Simulation summary

## monoclinic Al$_3$As$_2$P [#9]
PET-OMat-S (machine-learned potential) results
B$_0$: 72 GPa

## hexagonal Al$_3$Ge [#194]
PBEsol results
calculated VBM–CBM gap: 0.0 eV

## β-silicon nitride, In$_{\mathrm{Si}}$ center, 1 in 12
PBEsol results
remark: doubtful: it includes the strain energy of another functional's geometry
ΔE$_{sub}$: 5.9 eV

## hcp Y [P63/mmc], (0001) surface, 13.9 Å film
WC results
average DOS within approximately ±0.2 eV of the Fermi level: 2.314 states/eV per atom

## TaRuN [P4/nmm]
PET-MAD-S 1.6 (machine-learned potential) results
volume: 12 A^3/atom

## Ga2AlAs3 [Cm], neutral Li interstitial, under -1% of biaxial strain in the (001) plane, 30-atom cell, from the pure elements
PBEsol results
remark: doubtful
ΔE$_f$: 0.3 eV

## yttrium oxide (Y$_2$O$_3$), (0001) surface slab, about 10 Å thick
PBEsol results
a-axis lattice constant: 5.754 Å
average nearest-neighbour interatomic distance: 2.157 Å
z$_{max}$ − z$_{min}$ of the atomic positions: 8.555 Å

## tetragonal Zr$_3$HfO$_8$ [#121], neutral V$_{\mathrm{Zr}}$ center (site 2 of 2), 24-atom cell, from the pure elements
r2SCAN results
remark: doubtful: it includes the strain energy of another functional's geometry
ΔE$_f$: 17.0 eV

## Cs6Cl5Br [Cmmm], Se substituting for Cl (site 2 of 3), 20% Se
MS2 results
calculated widest band gap in the vicinity of the Fermi level: 2.947 eV
calculated energy separation between the highest filled and lowest empty states: 0.025 eV

## tetragonal Sn$_3$MgO$_4$ [#107], neutral Mg$_{\mathrm{Sn}}$ center (site 2 of 2), 32-atom cell
r2SCAN+D3(BJ) results
mean outward NN displacement Δr around the defect: 0.067 Å
largest displacement magnitude among host-lattice atoms: 0.145 Å

## trigonal NbTaC [#156], neutral Ta$_{\mathrm{i}}$ center, 27-atom cell, from the pure elements
LDA results
remark: doubtful: it includes the strain energy of another functional's geometry
ΔE$_f$: 5.9 eV

## hexagonal hafnium nitride (HfN) [#194]
MS2 results
remark: doubtful
mean Fermi speed: 6.662 10⁵ m/s

## CsCl-type nickel monoaluminide (110), 14.2 Å film
PBEsol results
average nearest-neighbour interatomic distance: 2.450 Å
extent of the slab's atomic coordinates along the surface normal: 12.30 Å
minimum interatomic distance: 2.390 Å

## Y2Ni2BiSb [R3m]
MACE-MPA-0 (machine-learned potential) results
ΔE$_f$: -0.8 eV/atom

## 4H-zinc selenide (10$\bar{1}$0), 3.4 Å film
r2SCAN results
calculated VBM–CBM gap: 2.7 eV
experiment: bulk ZnSe (F-43m): band gap = 2.7 eV (bulk)

## rhombohedral Li$_2$Si [#166], neutral V$_{\mathrm{Li}}$ center (13-fold site), 24-atom cell, Si-rich
SevenNet-l3i5 (machine-learned potential) results
ΔE$_f$: 1.0 eV

## tetragonal Al$_2$GaN$_2$As [#119]
PET-OMat-S (machine-learned potential) results
ΔE$_f$: -0.5 eV/atom

## orthorhombic LiC (100) [#71], 9.1 Å film
r2SCAN results
ionisation energy: 6.2 eV

## tetragonal ScNaN$_2$I$_2$ [#127], S$_{\mathrm{I}}$ center, 12.5% S
PBEsol results
mean distance between the dopant and its 4 nearest neighbours: 2.581 Å
per-atom volume change ΔV/V$_0$: -3.980 %

## α-tungsten monoboride [#141]
r2SCAN results
average DOS within approximately ±0.4 eV of the Fermi level: 0.295 states/eV per atom

## rhombohedral GaInS$_2$ [#160], 2D slab, 1 layer
PBE+D3(BJ) results
energy of cleavage: 0.3 J/m^2

## rhombohedral Pb$_4$S$_2$SeTe (11$\bar{2}$0) [#160], 4.4 Å film
BLYP results
ionisation energy: 4.5 eV

## SrMg2FeH8 [P-3m1], (10-10) surface, 7.8 Å film
PBE results
remark: doubtful
extent of the slab's atomic coordinates along the surface normal: 6.518 Å
minimum interatomic distance: 1.573 Å

## orthorhombic ReMo$_3$Te$_8$ [#25], Sb$_{\mathrm{Te}}$ center (site 4 of 4), 3.12% Sb
r2SCAN results
average DOS within approximately ±0.4 eV of the Fermi level: 0.259 states/eV per atom

## InAlP2 [Cm]
PBEsol results
calculated widest band gap in the vicinity of the Fermi level: 1.434 eV
calculated energy separation between the highest filled and lowest empty states: 1.434 eV
experiment: Al0.5In0.5P (alloy, F-43m): smallest direct gap = 2.61 eV (film, 6e+17 carriers per cm³, p-type cladding layer in laser structure, photoreflectance)

## hexagonal Sn$_2$Mn$_3$Ta$_3$ [#187]
LAK results
average DOS within approximately ±0.4 eV of the Fermi level: 0.804 states/eV per atom
degree of spin polarisation around E$_F$: -21.14 %
maximum local spin moment: 3.418 Bohr magnetons

## monoclinic Mo$_2$SbS$_2$ [#11]
MACE-MPA-0 (machine-learned potential) results
volume: 19 A^3/atom
experiment: volume = 18.68 Å³/atom (diffraction)

## triclinic Sn$_4$S$_3$Se$_5$ [#1], Bi$_{\mathrm{Sn}}$ center (site 3 of 4), 1 in 8
PET-MAD-S 1.6+D3(BJ) (machine-learned potential) results
ΔE$_{sub}$: 1.1 eV

## InAuSb2 [R3m]
PBE results
ΔE$_f$: 0.0 eV/atom

## rhombohedral tungsten disulfide, 2D slab, 4 layers
MACE-MPA-0+D3(BJ) (machine-learned potential) results
energy of cleavage: 0.5 J/m^2

## Pt$_2$Mo, (001) surface slab, about 12 Å thick, with Ni for the outermost Pt
optB88-vdW results
workfunction: 5.3 eV

## trigonal Sn$_2$HfS$_5$Se [#156], neutral Hf$_{\mathrm{i}}$ center, 36-atom cell
LDA results
total spin moment per cell: 0.000 Bohr magnetons
maximum local spin moment: 0.000 Bohr magnetons